Within HSE06@PBE, orthorhombic W3MoSe8 [No. 25] (-1.5% uniaxial deformation along [010]) is found to have a calculated min. direct gap of 1.464 eV. Within PBE0@PBE, rock-salt PbTe [Fm-3m] (-0.5% biaxial strain in the (001) plane) is found to have a calculated min. direct gap of 1.558 eV. In the lab, unstrained PbTe (rocksalt, Fm-3m) shows a smallest direct gap of 0.32 eV (300 K, direct). Within GW (G₀W₀@PBE), rock salt caesium fluoride [No. 225] ((001) plane strained biaxially by +3%) is found to have a calculated min. direct gap of 8.422 eV. wurtzite gallium monophosphide [No. 186] was studied in PBE0@PBE, where its calculated min. direct gap equals 2.698 eV. In experiments on GaP (P63mc), the band gap is 2.19 eV (nanostructure, film, 10 K, photoluminescence excitation). cubic BaCaYNbO6 [No. 216] was studied in vdW-DF, where its calculated min. direct gap equals 2.987 eV. monoclinic Sc5InN6 [No. 10] ((001) plane strained biaxially by +0.8%) was studied in DFT-PBEsol, where its calculated min. direct gap equals 0.432 eV. A 2D slab of WSeTe was studied in WC, where its calculated min. direct gap equals 1.508 eV. tetragonal KMgSb [No. 129] (biaxially strained by -4.5% in the (110) plane, cell otherwise fixed) was studied in HSE06@PBE, where its calculated min. direct gap equals 1.929 eV. cubic lead(II) metasilicate (PbSiO3) [No. 221] ((111) plane strained biaxially by +1.6%) was studied in GLLB-SC, where its calculated min. direct gap equals 4.613 eV. γ-tritin tetranitride was studied in rev-vdW-DF2, where its calculated min. direct gap equals 0.449 eV. Experimentally, Sn3N4 (Fd-3m) has a band gap of 1.6 eV (γ, spinel, direct, approximate). Within HSE06@PBE, tetragonal anhydrous magnesium chloride (MgCl2) [No. 136] ((001) plane strained biaxially by +1%) is found to have a calculated min. direct gap of 5.918 eV. As measured, unstrained MgCl2 (R-3m) has a band gap of 9.2 eV. Within DFT-HSE06, tetragonal SrAl2TiO6 [No. 123] is found to have a calculated min. direct gap of 1.748 eV. Within DFT-r2SCAN, cubic K3LiO2 [No. 224] (pressure: 4 GPa) is found to have a calculated min. direct gap of 2.314 eV. Within HSEsol, wurtzite magnesium telluride is found to have a calculated min. direct gap of 3.170 eV. Measurements on it find a band gap of 3.49 eV (β, wurtzite, direct). wurtzite zinc monosulfide (+0.5% uniaxial deformation along [0001]) was studied in DFT-PBE, where its calculated min. direct gap equals 2.048 eV. Measurements on unstrained ZnS (2H, P63mc) find a band gap of 3.91 eV (2 K, gap at Gamma). Within PBE0@PBE, GaAlSb2 [R3m] is found to have a calculated min. direct gap of 1.472 eV. Within HSEsol, MoO3 [Pm-3m] (remark: doubtful: the step to a band edge, which was taken from another method's bands, may not hold here) is found to have a calculated min. direct gap of 1.839 eV. Measurements on MoO3 (orthorhombic alpha-MoO3, Pnma) find a smallest direct gap of 3.2 eV (nanostructure, diffuse reflectance spectroscopy). Within DFT-HSE06, orthorhombic barium metatitanate (+0.75% uniaxial deformation along [001]) is found to have a calculated min. direct gap of 3.995 eV. Experiment gives unstrained BaTiO3 (P4mm) a smallest direct gap of 3.05 eV (298 K, optical absorption). Ge2HfN4 [P21/m] was studied in DFT-PBEsol, where its calculated min. direct gap equals 1.833 eV. monoclinic silver diphosphide (AgP2) [No. 14] was studied in HSE03, where its calculated min. direct gap equals 1.187 eV. Within revPBE+D3, orthorhombic CdZn2Te3 [No. 20] (biaxially strained by +2.25% in the (100) plane, cell otherwise fixed) is found to have a calculated min. direct gap of 0.983 eV. orthorhombic Ba2ZrTiO6 [No. 38] was studied in DFT-HSE06, where its calculated min. direct gap equals 4.687 eV. α-quartz germanium(IV) oxide was studied in HSEsol, where its calculated min. direct gap equals 5.076 eV. Experiment gives it a band gap of 6.6 eV (hexagonal, quartz type). Within PBE0@PBE, glaserite K3NaS2O8 (pressure: 2.5 GPa) is found to have a calculated min. direct gap of 8.687 eV. Within B3LYP, cubic Mg2ZrSnO6 [No. 225] is found to have a calculated min. direct gap of 2.690 eV. Within HSE06@PBE, monoclinic W2Mo2S5Se3 [No. 6] is found to have a calculated min. direct gap of 1.713 eV. trigonal In4Se3S [No. 156] ((0001) plane strained biaxially by +2%) was studied in PBE0@PBE, where its calculated min. direct gap equals 1.175 eV. zinc-blende ZnSe [F-43m] was studied in RPBE+D4+SOC, where its calculated min. direct gap equals 1.381 eV. Measurements on it find a band gap of 2.7 eV (bulk). A 2D slab of indium(II) selenide (InSe) (in-plane uniaxial ε = +2.4%, ⊥ shortest lattice translation, other dimensions kept constant) was studied in PBE0@PBE, where its calculated min. direct gap equals 2.600 eV. Within r2SCAN+D3(BJ), rhombohedral Si2O3H2 [No. 148] (+1.2% uniaxial deformation along [0001]) is found to have a calculated min. direct gap of 7.028 eV. Within HSE06@PBE, trigonal GeBiSb3S7 [No. 156] is found to have a calculated min. direct gap of 0.858 eV. Within PBEsol0, γ-gallium monoselenide [No. 160] is found to have a calculated min. direct gap of 2.060 eV. In experiments on GaSe (R3m), the band gap is 2.0 eV.